Simulation summary

compound & symmetry & functional & remark & result & measured \\
\hline
beta-tantalum & No. 136 & r²SCAN & - & magnetization M 0.0 Bohr magnetons per atom & - \\
hexagonal beta-copper(I) thiocyanate & - & HSE06 & - & calculated smallest direct gap 3.53 eV; density 2.81 g/cm3; energy relative to competing phases 257 meV per atom & CuSCN (orthorhombic, Pbca): density 2.98 g/cm³; CuSCN (rhombohedral beta-CuSCN, R3m): smallest direct gap 3.84 eV (film, UV-vis absorption) \\
CsPr$_2$LuRe$_2$O$_{12}$ & No. 148 & r2SCAN0 & 4f levels left out & calculated energy gap 5.3 eV & - \\
Lu$_3$Au$_3$Sb$_4$ & No. 220 & PBEsol & - & average linear CTE at room temperature from full quasi-harmonic PBEsol calculations 14.4 10⁻⁶/K; degree of cancellation of the positive part of the thermal expansion by negative-γ phonon modes at room temperature with the PBEsol functional 0.00 % & - \\